First-principles data

At the r2SCAN level, ZrPdPt7 (Fmm2, no. 42) shows an atomic volume of 15.7 Å³/atom. According to MACE-MPA-0 (machine-learned potential), HgRhNiIn (F-43m) has an atomic volume of 16.5 Å³/atom. At the r2SCAN level, BaTa2S6 (P-31m, no. 162) shows a harmonic mean of the directional hole effective masses of 0.675 mₑ. At the rev-vdW-DF2 level, Y2CuNi (P4/mmm, no. 123) shows an atomic volume of 19.7 Å³/atom. At the HSE06 level, Cd3Hg2Te5 (R3m, no. 160) shows a calculated energy gap of 0.69 eV. According to PBEsol, LaSc2LuO6 (P3m1, no. 156) has a ΔE_f of -3.44 eV/atom. At the r2SCAN+rVV10 level, V5Pd (Cmmm, no. 65) (-1.5% axial strain in the [001] direction) shows a density of states N(E) averaged over approximately E_F ± 0.2 eV of 0.831 states/eV per atom, a strain energy E_s of 2.071 meV per atom and a σ (uniaxial, tension positive) of -3.382 GPa. At the PBEsol level, Be3CdZn3S7 (R3m, no. 160) shows a static refractive index n(0) averaged over directions of 2.420. At the r2SCAN+SOC level, Sr4SbAs (P4/mmm, no. 123) shows an atomic volume of 36.9 Å³/atom. According to HSE06, Cs2Li2ThO4 (C2/m, no. 12) has a calculated energy gap of 4.95 eV. According to MACE-MPA-0 (machine-learned potential), InGa3BSb5 (R3m) has a K_0 of 49 GPa. According to r2SCAN, scheelite-type barium tungstate (initial space group C2/c) has a K_0 of 64 GPa. Experimentally, it has a bulk modulus of 57 GPa (scheelite, powder x-ray diffraction under pressure).